Calculated properties

Mg2CdO3 in P-3m1, No. 164, pressure: 2 GPa
functional: DFT-HSE06
calculated min. direct gap: 3.868 eV

zincblende mercuric telluride, under uniaxial strain of +3% in the [111] direction, other dimensions fixed
functional: MN15
calculated min. direct gap: 0.906 eV
experiment: unstrained HgTe (zincblende, F-43m): band gap = 0.0 eV (298 K, zero-gap, direct)

CsAlMo2O8 (cesium aluminum molybdate) in P-3m1, No. 164
functional: DFT-HSE06
calculated min. direct gap: 5.587 eV

LiInS2 (lithium indium sulfide) in I41/amd, No. 141
functional: HSE06@PBE
calculated min. direct gap: 2.450 eV
experiment: LiInS2 (orthorhombic wurtzite-type (beta-NaFeO2 type), Pna21): band gap = 3.57 eV (single crystal, 300 K, optical absorption edge)

AlSbSiS in P3m1, No. 156
functional: rev-vdW-DF2
calculated min. direct gap: 0.748 eV

wurtzite InP in P63mc, -2.4% uniaxial strain along [11-20], other dimensions held
functional: DFT-HSE06
calculated min. direct gap: 1.461 eV
ΔE vs. the undeformed cell: 5.699 meV/atom
σ_uniaxial (tensile > 0): -3.010 GPa
experiment: InP (P63mc): band gap = 1.42 eV (nanostructure, 300 K, photoluminescence)

In3GaAl2N6 in P3m1, No. 156
functional: evGW@r2SCAN
calculated min. direct gap: 1.727 eV

Sr3SeTe2 in P-3m1, No. 164, in the Ba3SeTe2 lattice
functional: DFT-r2SCAN
calculated min. direct gap: 2.604 eV

Li2AgAsS4 in I-42m, No. 121, (100) in-plane biaxial strain of +4.5%
functional: HSE03+SOC
calculated min. direct gap: 2.487 eV

NaSr2NSe in P4/mmm, No. 123
functional: DFT-HSE06
calculated min. direct gap: 0.880 eV
median photon energy of the optical transitions: 5.464 eV

SnSi7 in P-4m2, No. 115
functional: TASK
calculated min. direct gap: 0.762 eV

trigonal selenium
functional: HSE06+D3(BJ)
calculated min. direct gap: 1.808 eV
experiment: smallest direct gap = 1.95 eV (at an unstated temperature)